Calculated properties

A neutral W vacancy in W2MoCrN4 (space group P-3m1) (32-atom cell) was studied in DFT-PBEsol (remark: doubtful), where its density of states within about 0.4 eV of the Fermi level equals 0.454 states/eV per atom, its spin polarisation near the Fermi level equals 4.37 %, its net spin moment of the cell equals 0.316 μB and its largest spin moment on one atom equals 1.991 μB.
chalcopyrite AgGaS2(110) surface (4.1 Å film) was studied in PBE+D3(BJ), where its electron affinity equals 3.88 eV.
Ca2ZrRuO6 (space group I4/m) was studied in DFT-PBEsol, where its formation energy equals -2.59 eV per atom.
Within DFT-PBE, CSi (space group C2) is found to have a calculated band gap of 0.00 eV. Experiment gives CSi (hexagonal, P63mc) a band gap of 3.26 eV.
Co2IrNi(100) surface (space group P2_1/m) (5.1 Å film) was studied in DFT-PBE, where its surface energy equals 2.52 J/m².
Within DFT-PBEsol, a neutral Zn vacancy defect (Vac_{Zn}) (site 3 of 4) in CdMgO6Zn4 (space group P3m1) (36-atom cell, from the pure elements) is found to have a formation energy of 5.24 eV.
B2Co3Y (space group P6/mmm) was studied in DFT-PBE, where its lattice constant a equals 5.007 Å and its lattice constant c equals 3.004 Å. In the lab, it shows a = 5.02, c = 3.027 Å (polycrystal, X-ray diffraction).
Within DFT-PBE, Mg2AlTaO6 (space group Fm-3m) is found to have a density of 5.265 g/cm³, a mean distance to the nearest neighbour of 2.035 Å, a lattice constant a of 7.633 Å and a mean distance from Mg to its 12 nearest neighbours of 2.699 Å.
Within PET-MAD-S 1.6 (machine-learned potential), GaN3Sc2(10-10) surface (space group P-3m1) (10.8 Å film) is found to have a surface energy of 3.08 J/m².
Within DFT-PBE, CoRuSi (space group P-62m) is found to have a density of states within about 0.4 eV of the Fermi level of 1.066 states/eV per atom, a spin polarisation near the Fermi level of -41.78 % and a largest spin moment on one atom of 1.299 μB.
Within DFT (LDA), a thin film exposing the (11-20) face of AlMg (about 9 Å thick ({110} on the underlying cubic axes)) is found to have a density of states within about 0.2 eV of the Fermi level of 0.410 states/eV per atom.
chalcopyrite BCuS2(110) surface (3.6 Å film) was studied in DFT (LDA), where its ionization potential equals 6.00 eV.
BaPbS2(11-20) surface (space group R-3m) (4.3 Å film) was studied in DFT-PBE, where its calculated smallest direct gap equals 2.596 eV.
Within DFT-PBEsol, NaCl-type SbY is found to have a lattice constant a of 6.120 Å. As measured, it has a = 6.165 Å (single crystal, 293 K, single-crystal X-ray diffraction).
A sheet of Ge2SeS was studied in DFT-PBEsol (remark: doubtful: it includes the strain energy of another functional's geometry), where its energy of mixing from GeSe and GeS as such sheets equals 5.200 meV/atom.
The (100) surface of ZnCl2 (space group Pna21) (12.8 Å film) was studied in HSE06@PBE, where its ionization potential equals 8.19 eV.
Within DFT-PBEsol, α-quartz O2Si(0001) surface (5.5 Å film) is found to have an electron affinity of 4.73 eV. Measurements on O2Si (amorphous) find an electron affinity of 0.9 eV (300 K, approximate).
The (11-20) surface of MoN (space group P63/mmc) (7.1 Å film) was studied in vdW-DF-cx, where its work function equals 4.16 eV. As measured, MoN (phase not stated) has a work function of 5.33 eV (capacitor top electrode material).
Within DFT-r2SCAN, alpha-PbO2-type O2Sn (space group Pbcn) is found to have a volume of 11.9 Å³ per atom. When O2Sn (P42/mnm) is measured, the volume is 11.92 Å³/atom (diffraction).
Ge at the In position (Ge_{In}) in InP (1 in 27) was studied in r2SCANh, where its calculated widest gap near the Fermi level equals 0.818 eV, its calculated gap between filled and empty levels equals 0.000 eV and its largest spin moment on one atom equals 0.116 μB. Experimentally, undoped InP (F-43m) has a band gap of 1.35 eV (300 K).
Al5InN6 (space group P3m1) was studied in DFT-HSE06, where its calculated widest gap near the Fermi level equals 2.531 eV and its calculated gap between filled and empty levels equals 2.531 eV.
anti-K2NiF4-type Ca4OP2(100) surface (11.3 Å film) was studied in r2SCAN+rVV10, where its surface energy equals 1.15 J/m².
SnGe4CSi14 (space group P1) was studied in DFT-HSE06, where its calculated band gap equals 0.93 eV.
A sheet of Janus SnSSe (space group P3m1) (1 layer) was studied in PET-OMat-S+D3(BJ) (machine-learned potential), where its cleavage energy equals 0.33 J/m².
HfSnS4 (space group Imma) was studied in MACE-MPA-0 (machine-learned potential), where its shear modulus (Hill average) equals 23.74 GPa, its Young's modulus (Hill average) equals 60.04 GPa, its highest zone-centre vibration of the computed cell equals 324.8 cm⁻¹, its Poisson's ratio (Hill average) equals 0.265, its longitudinal speed of sound in a polycrystal equals 3.883 km/s and its transverse speed of sound in a polycrystal equals 2.197 km/s.
rhombohedral GeTe(11-20) surface (12.7 Å film) was studied in DFT-PBE, where its ionization potential equals 4.78 eV.
Within PET-OMAD-S+D3(BJ) (machine-learned potential), NbScSi2 (space group Pmn2_1) is found to have a volume of 15.5 Å³ per atom.
InLa2Ni2 (space group P4/mbm) was studied in DFT-r2SCAN, where its density of states within about 0.2 eV of the Fermi level equals 0.623 states/eV per atom.
A nanosheet of tetradymite-type Sb2SeTe2 (space group R-3m) (3 layers) was studied in DFT (LDA), where its ionization potential equals 4.92 eV.
Within DFT-PBEsol, the (010) surface of HfZr2TiN2 (space group Amm2) (7.6 Å film) is found to have a work function of 3.38 eV.
Ag2CoSn (space group P4/nmm) was studied in PET-OMat-S (machine-learned potential), where its formation energy equals 0.09 eV per atom.
Within DFT-PBEsol, WC-type NNb(11-20) surface (5.9 Å film) (remark: doubtful: it includes the strain energy of another functional's geometry) is found to have a surface energy of 3.11 J/m².